Calculated properties

compound & symmetry & system & theory & remark & calculated min. direct gap [eV] & measured \\
\hline
antifluorite Na$_2$Se & - & cell and ions relaxed in r2SCAN+rVV10 & DD-RSH-CAM with spin-orbit coupling & - & 4.17 & - \\
T′-Nd₂CuO₄ & - & r2SCAN+U relaxed structure & LC-ωPBE & 4f levels left out & 7.84 & - \\
Cr23C6 & Fm-3m & - & PBE0 & - & 0.56 & - \\
chalcopyrite CdGeP$_2$ & I$\bar{4}$2d & using the r²SCAN-relaxed structure & evGW0 & - & 1.73 & band gap 1.72 eV (chalcopyrite) \\
rock-salt FK & - & using the r²SCAN-relaxed structure & PBE0 & - & 9.04 & band gap 10.9 eV \\
Br$_2$LaS$_2$Sb & P2$_1$/c & - & AM05 & - & 2.18 & - \\
defect chalcopyrite CdGa2S4 & I-4 & on the r2SCAN structure & B3LYP & - & 3.56 & smallest direct gap 3.25 eV (thiogallate, 300 K, forbidden transition, optical) \\
chalcopyrite InLiTe$_2$ & - & - & B3LYP & - & 2.40 & band gap 1.5 eV (tetragonal, direct) \\
GaSm₄SbS₉ & Aea2, No. 41 & - & HSE06 & 4f levels left out & 3.13 & band gap 2.23 eV (orthorhombic) \\
BeI$_2$ & I4$_1$/acd & - & GGA-PBE & it relaxed far from the starting structure & 4.21 & - \\
CdCs$_2$Ge$_3$S$_8$ & P2$_1$2$_1$2$_1$ & cell and ions relaxed in r2SCAN+rVV10 & HSE06 with spin-orbit coupling & - & 3.41 & band gap 3.38 eV (orthorhombic) \\
S$_{11}$Ta$_2$Tl$_4$ & P$\bar{1}$ & cell and ions relaxed in r2SCAN+rVV10 & B3LYP & - & 2.63 & - \\
Pb7Bi4Se13 & C2/m & - & HSE06+D3 & - & 0.83 & band gap 0.29 eV (monoclinic) \\
CdS$_4$Sc$_2$ thiospinel & - & using the r²SCAN-relaxed structure & G0W0 from r2SCAN, plus r2SCAN's shift by spin-orbit coupling & - & 2.44 & band gap 2.3 eV (spinel) \\
FeI$_2$ & P$\bar{3}$m1 & r2SCAN+U+rVV10 relaxed structure & G0W0 from r2SCAN & - & 1.53 & - \\
pyrite-type OsS$_2$ & - & - & HSE06, corrected for spin-orbit coupling & - & 1.11 & - \\